First-principles data

## CoRu3 (P63/mmc)
DFT (r2SCAN) results
energy of formation: 0.1 eV/atom

## CuScTi4O10 (C2/m)
r²SCAN+U results
energy of formation: -3.1 eV/atom

## SrB7C2N4H3 (P1, No. 1)
hybrid DFT (HSE06) results
energy of formation: -0.8 eV/atom

## Rb3Ti8O17 (Cm, No. 8)
DFT (r2SCAN) results
energy of formation: -3.1 eV/atom

## Mn6Ga2Al5Sn (P4/nmm)
DFT (r2SCAN) results
energy of formation: -0.2 eV/atom

## BaPo (Fm-3m)
r²SCAN+rVV10 results
energy of formation: -1.9 eV/atom

## Mg2Cu (I4/mcm)
DFT (r2SCAN) results
energy of formation: -0.1 eV/atom
measured: Mg2Cu (Fddd): formation enthalpy = -28.65 kJ/mol (calorimetry)

## ZnWN2 (P63mc, No. 186)
DFT (r2SCAN) results
energy of formation: -0.4 eV/atom